Simulation summary

Experimentally, HgLi3 (Fm-3m) has a volume of 17.65 Å³/atom (diffraction). With DFT (PBE), we obtain for HgLi<sub>3</sub> (space group Fm-3m, cubic) a volume of 17 A^3/atom.

With DFT (PBEsol), we obtain for ordered Ga<sub>0.5</sub>Al<sub>0.5</sub> (space group Pm, monoclinic) a volume of 17 A^3/atom.

Calculations on zinc-blende GaSb (space group F-43m) with PET-OMAD-S (machine-learned potential) yield a volume of 29 A^3/atom.

With WC, we obtain for Zn<sub>2</sub>HfGeO<sub>6</sub> (space group R3, rhombohedral) a volume of 11 A^3/atom.

Calculations on CdMg3SeTeS2 (space group Pmm2) with DFT (PBEsol) yield a volume of 26 A^3/atom.

Calculations on PbSi5Ge6 (space group Cm) with DFT (r2SCAN) yield a volume of 23 A^3/atom.

As measured, PtPb4 (P4/nbm) has a volume of 26.55 Å³/atom (diffraction). Calculations on PtPb<sub>4</sub> (space group Ccce, orthorhombic) with MACE-MPA-0 (machine-learned potential) yield a volume of 29 A^3/atom.

Calculations on Pb3SnGe2P6 (space group P31m) with PBE+D3(BJ) yield a volume of 28 A^3/atom.

With DFT (PBE), we obtain for ordered In<sub>0.5</sub>Ga<sub>0.5</sub>As<sub>0.5</sub>Sb<sub>0.5</sub> (space group R3m, rhombohedral) a volume of 30 A^3/atom.

Calculations on ScMn2AlC (space group P4/mmm) with MACE-MPA-0 (machine-learned potential) yield a volume of 13 A^3/atom.

Calculations on TiGeO<sub>4</sub> (space group Immm, orthorhombic) with MACE-MPA-0 (machine-learned potential) yield a volume of 12 A^3/atom.

With RPBE, we obtain for SnSi<sub>11</sub> (space group P1, triclinic) a volume of 22 A^3/atom.

Calculations on ordered Mg<sub>0.25</sub>Zn<sub>0.75</sub>O (space group Pm-3m, cubic) with DFT (PBEsol) yield a volume of 10 A^3/atom.

With DFT (PBE), we obtain for Zr2NbC3 (space group Immm) a volume of 12 A^3/atom.

With GFN1-xTB (tight binding), we obtain for ordered Sn<sub>0.5</sub>Si<sub>0.125</sub>Ge<sub>0.375</sub> (space group Cm, monoclinic) a volume of 28 A^3/atom.

Calculations on Hf3ZrN4 (space group R-3m) with PET-OMat-S (machine-learned potential) yield a volume of 12 A^3/atom.